DFT results

Task: estimate the r2SCAN result for a (102) slab of Ti2Ni3P3 [Pnma] (treated as non-magnetic).
Answer: work function 3.99 eV

Q: What does PBEsol give for a (010) slab of PtSn4 [Ccce]?
A: The work function is 4.16 eV.
Experiment gives PtSn4 (orthorhombic PtSn4, Ccce) a work function of 4.7 eV (film, (010) face, photoemission secondary electron cut-off).

Task: estimate the r2SCAN+rVV10 result for a (101) slab of K3In4Bi4 [Immm].
Answer: work function 2.71 eV

Q: What does r2SCAN+rVV10 give for a (10-17) slab of Ga3Se [R-3m]?
A: The work function is 4.37 eV.

Task: estimate the r2SCAN+rVV10 result for a (111) slab of Hg2In5Te2 [Cmce].
Answer: work function 4.06 eV

Task: estimate the r2SCAN result for a (110) slab of IrIn [Pm-3m].
Answer: work function 4.81 eV

Task: estimate the r2SCAN+rVV10 result for a (201) slab of BiNiSe [P213] (treated as non-magnetic).
Answer: work function 4.54 eV

Q: What does r2SCAN give for a (100) slab of Ba2W3O10 [C2/m]?
A: The work function is 3.48 eV.

Q: What does r2SCAN give for a (100) slab of Mg3Ir2P2 [C2/m]?
A: The work function is 4.32 eV.

Task: estimate the r2SCAN+rVV10 result for a (0001) slab of Pb4As3 [R-3m].
Answer: work function 4.21 eV

Q: What does r2SCAN give for a (110) slab of W2AlB2 [P4/mbm]?
A: The work function is 4.26 eV.

Task: estimate the r2SCAN result for a (111) slab of Zr5Si3 [I4/mcm].
Answer: work function 3.88 eV